{"formula": "HfAu9", "sg": "C2/m", "xc": "DFT-r2SCAN", "mean atomic volume [A^3/atom]": 18}
{"formula": "Li2CdGeO4", "sg": "Pmn21", "experiment": "volume = 11.65 Å³/atom (diffraction)", "xc": "DFT-r2SCAN", "mean atomic volume [A^3/atom]": 12}
{"formula": "Ti4MoN4", "sg": "I4/m", "xc": "DFT-r2SCAN", "mean atomic volume [A^3/atom]": 10}
{"formula": "LuSc2WRu4", "sg": "I4/mmm", "xc": "DFT-r2SCAN", "mean atomic volume [A^3/atom]": 16}